Computed values

Within PET-OMat-S (machine-learned potential), MnNbO4 (Cmmm) (remark: not the ground state) is found to have a volume of 12.0 Å³ per atom.

Within PET-MAD-S 1.6 (machine-learned potential), baddeleyite-type NNbO (P21/c) (-1.5% strain applied along the [001] axis) is found to have a volume of 10.7 Å³ per atom. Experimentally, unstrained NNbO (P21/c) has a volume of 10.65 Å³/atom (diffraction).

Within MS2, rock-salt GeSe (Fm-3m) (+1.5% biaxial strain in the (001) plane) is found to have a volume of 22.2 Å³ per atom. When unstrained GeSe (Pnma) is measured, the volume is 22.91 Å³/atom (diffraction).

AlCoCu (F-43m) was studied in PBEsol, where its formation energy equals 0.26 eV per atom.

Within SevenNet-0 (machine-learned potential), SbO2F (P42/mmc) is found to have a volume of 15.1 Å³ per atom.

Within PBEsol, AlMgO4Sc (R3m) (2 GPa) is found to have a lowest optical phonon at the zone centre (negative if imaginary) of 141.1 cm⁻¹.

As2Pd2Sr (I4/mmm) (under biaxial strain of +2% in the (001) plane) was studied in r2SCAN, where its volume equals 20.3 Å³ per atom.

Cs2Fe2Li4O5 (P21/c) was studied in PBE+U, where its net magnetic moment equals 0.00 μB per atom.

WMo7Ir5Pt3 (Pm) (+1% uniaxial strain along [001]) was studied in PBE, where its density of states within about 0.4 eV of the Fermi level equals 0.599 states/eV per atom.

Zn2SSe (Amm2) was studied in rev-vdW-DF2, where its density equals 5.015 g/cm³, its mean distance to the nearest neighbour equals 2.483 Å, its lattice constant a equals 3.589 Å, its lattice constant b equals 3.568 Å, its lattice constant c equals 12.50 Å and its mean distance from the Zn site to its first shell of neighbours equals 2.536 Å.

Within PBE, cubic perovskite CdO3Ti (remark: doubtful) is found to have a density of states within about 0.2 eV of the Fermi level of 0.019 states/eV per atom.

Within EAM (force field), AgCo (P3m1) (under biaxial strain of -1.5% in the (0001) plane) is found to have an energy relative to the unstrained cell of 5.378 meV/atom and a mean in-plane stress, positive in tension of -4.143 GPa.

Within r2SCAN, LiGaSTe (Fmmm) (at 1 GPa) is found to have a calculated band gap of 0.00 eV.

AsBaCd2P (P4mm) (cell parameters taken from BaCa2PAs) was studied in PBE, where its bulk modulus equals 12 GPa.

Within r2SCAN, AgNi3F7 (Imma) is found to have a net magnetic moment of 0.00 μB per atom.

Within r2SCAN, SiTa2 (I4/mcm) is found to have a density of states at the Fermi level of 0.463 states/eV per atom.

wurtzite CdS was studied in PBE+D3(BJ), where its formation energy equals -0.68 eV per atom. When it is measured, the formation enthalpy is -162 kJ/mol (α (hexagonal), 298 K).

B1 AsSc (under biaxial strain of +2% in the (001) plane) was studied in LDA, where its volume equals 19.9 Å³ per atom. Experiment gives unstrained AsSc (Fm-3m) a volume of 20.39 Å³/atom (diffraction).

Within MACE-MPA-0 (machine-learned potential), GeO3Ti (Amm2) (4 GPa) is found to have a volume of 12.1 Å³ per atom.

Within PBE, Dy5NiPb3 (P63/mcm) is found to have a formation energy of -0.53 eV per atom.

Within PET-MAD-S 1.6 (machine-learned potential), Hf (Fm-3m) is found to have a longitudinal speed of sound in a polycrystal of 2.929 km/s, a transverse speed of sound in a polycrystal of 1.449 km/s and an elastic Debye temperature of 171.6 K. In the lab, Hf (P63/mmc) shows a longitudinal speed of sound of 3.67 km/s (298 K). In the lab, Hf (hcp, P63/mmc) shows a transverse speed of sound of 2000 m/s. In the lab, Hf (phase not stated) shows a Debye temperature of 252 K (mostly from low-temperature calorimetry).

Within PBEsol, a sheet of TiSSe (on the lattice of ZrSSe) (remark: doubtful) is found to have an ionization potential of 5.63 eV.

ordered Ta0.75Nb0.25Ru (Pmmm) was studied in MACE-MPA-0 (machine-learned potential), where its formation energy equals -0.30 eV per atom.

Mg2O3Zn (Immm) was studied in WC, where its volume equals 9.5 Å³ per atom.

Within PBE, CuTa (Pm-3m) (initial space group P4/mmm) is found to have a formation energy of 0.20 eV per atom.

Within PET-OMat-S (machine-learned potential), W6Mo (Fmmm) (-1% biaxial strain in the (010) plane) is found to have an energy relative to the unstrained cell of 5.163 meV/atom and a mean in-plane stress, positive in tension of -5.235 GPa.

Within PW91, Ag2Cu7NiPt2 (Pmmm) (16 GPa) is found to have a calculated band gap of 0.00 eV.

Within revPBE, CoFeMn2 (P4/mmm) (-1% strain applied along the [001] axis) is found to have a calculated band gap of 0.00 eV.

Within r2SCAN, CNNbZr (P4/mmm) is found to have a density of states within about 0.2 eV of the Fermi level of 0.363 states/eV per atom and a mean Fermi velocity of 7.820 10⁵ m/s.

Al4Mn2NiZn (Pmmm) (under biaxial strain of -3% in the (001) plane) was studied in SevenNet-0 (machine-learned potential), where its volume equals 13.2 Å³ per atom.

AsFeMn (P-62m) (under biaxial strain of +1% in the (0001) plane) was studied in PBEsol, where its density of states within about 0.2 eV of the Fermi level equals 0.660 states/eV per atom, its spin polarisation near the Fermi level equals -62.73 % and its largest spin moment on one atom equals 2.934 μB. Measurements on unstrained AsFeMn (P4/nmm) find an ordered moment of 3.6 μB (for Mn, neutron diffraction).

Within PBE, Cd3Mn2Te5 (R-3m) (+2.25% strain applied along the [11-20] axis) (remark: not the ground state) is found to have a density of states within about 0.2 eV of the Fermi level of 0.337 states/eV per atom, a spin polarisation near the Fermi level of 40.75 % and a largest spin moment on one atom of 4.627 μB.